First-principles data

According to LDA (VWN), MgTe [Fm-3m] has a theoretical energy gap of 0.38 eV. Experimentally, MgTe (phase not stated) has a band gap of 3.49 eV.

At the DFT-LDA level, LiAlC2O6 [R-3] shows a formation energy of -2.31 eV/atom.

According to DFT-LDA, elpasolite CrKRb2F6 has a largest atomic spin magnetic moment of 2.934 μ_B.

At the GGA-PBE level, cubic InB3P4 [P-43m, No. 215] (+0.8% [111] uniaxial strain) shows a cell length a of 4.938 Å, a calculated density of 3.739 g/cm^3, an average nearest-neighbor distance of 2.107 Å, a shortest center-to-vertex distance in the In coordination polyhedron of 2.365 Å, a maximum first-shell In–neighbour separation r_max of 2.367 Å and a mean lateral strain ε_lat of -0.157 %.

At the GGA-PBEsol level, cubic NiAs2 [Fm-3m, No. 225] (under uniaxial strain of +1.5% in the [110] direction, other dimensions fixed) shows an average nearest-neighbor distance of 2.505 Å, a shortest center-to-vertex distance in the Ni coordination polyhedron of 2.505 Å and a maximum first-shell Ni–neighbour separation r_max of 2.527 Å.

According to GGA-PBE, rhombohedral Fe2BiScO6 [R3, No. 146] has a cell length a of 5.414 Å, a length of lattice vector c of 14.09 Å, a calculated density of 6.431 g/cm^3 and an average nearest-neighbor distance of 2.016 Å.

At the MACE-MPA-0 (machine-learned potential) level, CoBC [P-6m2] shows a lowest ω_opt(Γ) (< 0 if imaginary) of -166.4 cm-1.

According to MACE-MPA-0 (machine-learned potential), delafossite AlCuO2 [R-3m, No. 166] has a volume per atom of 10.3 Å^3/atom. Experiment gives it a volume of 10.04 Å³/atom (diffraction).

At the GGA-PBEsol level, tetragonal CuCoV2Sc2 [P4/mmm, No. 123] shows a net magnetization of 0.11 μB per atom.

According to GGA-PBE, tetragonal Hf2SrBaO6 [P4/mmm, No. 123] ((110) biaxial strain, ε = +1.6%) (remark: doubtful) has a hole conductivity effective mass (directional harmonic mean) of 1.193 m₀.

At the GGA-PBE level, orthorhombic SnHfS4 [Cmmm, No. 65] (under 0.5 GPa pressure) shows a maximum first-shell Sn–neighbour separation r_max of 2.678 Å and a volumetric change of -0.692 %.

According to GW (G0W0@PBEsol), Al4P3As [Pm] has a theoretical Eg^dir of 2.521 eV.

According to GGA-PBE, orthorhombic HfPbS3 [Pnma, No. 62] has a theoretical Eg^dir of 1.543 eV.

According to r2SCAN+D3(BJ), trigonal TiZrS3Se [P3m1, No. 156] has a volume per atom of 21.5 Å^3/atom.

At the GGA-PBEsol level, ScInO3 [R3c] shows a G_VRH of 70.41 GPa, a VRH Young's modulus of 186.3 GPa, a single-crystal elastic constant C11 of 294.1 GPa, a single-crystal elastic constant C12 of 153.9 GPa and a single-crystal elastic constant C13 of 119.1 GPa.

At the r2SCAN meta-GGA level, cubic SnCaO3 (remark: doubtful) shows a hole conductivity effective mass (directional harmonic mean) of 1.042 m₀.

According to r2SCAN meta-GGA, trigonal WNbSSe3 [P3m1, No. 156] has a density of states within about 0.2 eV of the Fermi energy of 0.478 states/eV per atom.

At the rev-vdW-DF2 level, monoclinic WTiZrSi6 [P2, No. 3] shows a density of states within about 0.2 eV of the Fermi energy of 0.253 states/eV per atom.

According to GGA-PBEsol, rhombohedral Cr4MgO8 [R-3m, No. 166] (remark: doubtful) has a density of states within about 0.4 eV of the Fermi energy of 0.505 states/eV per atom and a degree of spin polarisation around EF of 97.64 %.

According to EAM (force field), tetragonal AlNi6Au [P4/mmm, No. 123] has a volume per atom of 12.3 Å^3/atom.

At the SevenNet-0 (machine-learned potential) level, tetragonal Sn2Rb2O5 [P4/mmm, No. 123] (+2.4% [100] uniaxial strain) shows a strain-induced change in total energy of 2.059 meV per atom and a uniaxial stress σ (positive in tension) of 1.787 GPa.

At the GGA-PBEsol level, tetragonal MnPd [P4/mmm, No. 123] (at the lattice parameters of NiMn) shows a density of states within about 0.2 eV of the Fermi energy of 0.601 states/eV per atom, a degree of spin polarisation around EF of -50.77 % and a largest atomic spin magnetic moment of 3.879 μ_B. When unstrained MnPd (CuAuI type, P4/mmm) is measured, the ordered moment is 4.4 μB (for Mn, 298 K, neutron diffraction).

At the r2SCAN meta-GGA level, orthorhombic AlCoSr2O5 [Ima2, No. 46] shows a net magnetization of 0.00 μB per atom.

According to PW91, RbKCa2F6 [Fm-3m] (remark: doubtful) has a hole conductivity effective mass (directional harmonic mean) of 3.697 m₀.